Simulation summary

We ran PET-OMat-S (machine-learned potential) on a neutral native N interstitial in YAl₂In₂N₅ [R3m] (relative to the pure elements, supercell of 40 atoms) and found that its defect formation energy is 1.35 eV. When RuCo₅Ni [Cm] is calculated with PBE, the electronic density of states near the Fermi level (within about 0.2 eV) is 1.419 states/eV per atom, the spin polarization near the Fermi level is -41.47 % and the maximum local spin moment is 1.800 μ_B. When AlGa5As6 [P31m] is calculated with HSE06 (remark: doubtful: it includes the strain energy of another functional's geometry), the ΔE_mix vs. P63mc GaAs and P63mc AlAs is 1.043 meV atom⁻¹. When a (110)-oriented CrB₄ surface [Immm] (7.2 Å thick film) is calculated with r2SCAN+rVV10 (remark: doubtful), the theoretical electronic band gap is 0.00 eV. We ran revTPSS on HfZr₂CN₂ [Imm2] and found that its electronic density of states near the Fermi level (within about 0.4 eV) is 0.275 states/eV per atom. When Au [Fm-3m] is calculated with PBE, the cell length a is 4.156 angstrom, the mass density is 18.23 g/cc, the mean nearest-neighbour distance is 2.938 angstrom and the shortest nearest-neighbor distance is 2.938 angstrom. When it is measured, a = 4.079 Å (face-centred cubic, X-ray diffraction) and the density is 19.29 g/cm³ (fcc, 273 K). We ran MACE-MPA-0 (machine-learned potential) on α-LiAlO₂ [R-3m] and found that its single-crystal elastic constant C44 is 64.82 GPa. When a (0001) thin film of TaSi₂ (ca. 9 Å thick, outermost silicon exchanged for arsenic) is calculated with LDA, the electronic density of states near the Fermi level (within about 0.2 eV) is 0.331 states/eV per atom.